Calculated properties

We ran LDA on In<sub>2</sub>SeS in R3m and found that its cell volume per atom is 26.4 Å³/atom. When SnSi<sub>7</sub> in P-43m is calculated with LDA, the cell volume per atom is 21.2 Å³/atom. We ran SevenNet-l3i5 (machine-learned potential) on LiNiO<sub>6</sub>I in P312 and found that its cell volume per atom is 11.6 Å³/atom. When cubic perovskite CsMgF<sub>3</sub> (under biaxial strain of +0.8% in the (001) plane) is calculated with PBEsol, the cell volume per atom is 14.7 Å³/atom. We ran rigid-ion Morse (force field) on BaSrZr<sub>2</sub>O<sub>6</sub> in R3m (remark: doubtful) and found that its cell volume per atom is 14.6 Å³/atom. When Cs<sub>2</sub>TaCl<sub>6</sub> in Fm-3m is calculated with RPBE, the cell volume per atom is 36.5 Å³/atom. Experimentally, it has a volume of 30.10 Å³/atom (200 K, diffraction). We ran PET-OMat-S (machine-learned potential) on LiScCoH5 in P4/nmm (-1.5% biaxial strain in the (001) plane) and found that its cell volume per atom is 8.1 Å³/atom. When AuBSe<sub>2</sub> in P3m1 is calculated with PBE, the cell volume per atom is 21.3 Å³/atom. We ran r2SCAN on Ta3Si4C5Ge2 in Cm and found that its cell volume per atom is 13.7 Å³/atom. We ran LDA on TiS<sub>2</sub> in P6<sub>3</sub>/mmc (-1% [0001] uniaxial strain) and found that its cell volume per atom is 17.5 Å³/atom. In the lab, unstrained TiS2 (C2/m) shows a volume of 39.12 Å³/atom (diffraction). When GaSn in I-4m2 is calculated with PET-MAD-S 1.6 (machine-learned potential), the cell volume per atom is 23.0 Å³/atom. When 27R-SiC (under biaxial strain of -1.2% in the (0001) plane) is calculated with EDIP (force field), the cell volume per atom is 10.2 Å³/atom. In the lab, unstrained SiC (27-layer polytype, R3m) shows a volume of 10.34 Å³/atom (diffraction). When Hf<sub>3</sub>SiO<sub>8</sub> in R-3 is calculated with PET-OMat-S+D3(BJ) (machine-learned potential), the cell volume per atom is 10.3 Å³/atom. We ran LDA on HfTi<sub>3</sub>Si<sub>4</sub> in Pm and found that its cell volume per atom is 14.8 Å³/atom. We ran MACE-MPA-0 (machine-learned potential) on BaSrTi<sub>2</sub>O<sub>6</sub> in R3m and found that its cell volume per atom is 12.9 Å³/atom. When cubic BaTiO<sub>3</sub> in Pm-3m (under biaxial strain of +1% in the (001) plane) is calculated with rigid-ion Morse (force field), the cell volume per atom is 12.9 Å³/atom. Experiment gives unstrained BaTiO3 (Pm-3m) a volume of 13.14 Å³/atom (298 K, diffraction). We ran PBEsol on CuAl2-type Ta2Ni in I4/mcm and found that its cell volume per atom is 15.2 Å³/atom. Measurements on it find a volume of 15.55 Å³/atom (diffraction). When MgZn2O3 in P3m1 is calculated with PET-OMAD-S+D3(BJ) (machine-learned potential), the cell volume per atom is 11.6 Å³/atom. When beta-InSe in P63/mmc (at 1 GPa) is calculated with PBE+D4, the cell volume per atom is 28.7 Å³/atom. We ran PBE+D3(BJ) on HfPtS2Se2 in P2/m and found that its cell volume per atom is 21.4 Å³/atom. When BaPbTi<sub>2</sub>O<sub>6</sub> in Pmm2 (+2% [001] uniaxial strain) is calculated with PBEsol, the cell volume per atom is 12.8 Å³/atom. We ran SevenNet-0 (machine-learned potential) on B19 MoIr in Pmma (-2% [010] uniaxial strain) and found that its cell volume per atom is 15.0 Å³/atom. Experiment gives unstrained MoIr (Pmma) a volume of 14.64 Å³/atom (diffraction). We ran PBEsol on ZnIrAs<sub>2</sub> in R3m and found that its cell volume per atom is 21.2 Å³/atom. We ran PBE on NbMn2Al in Fm-3m (spins alternating (110) planes) and found that its cell volume per atom is 13.5 Å³/atom.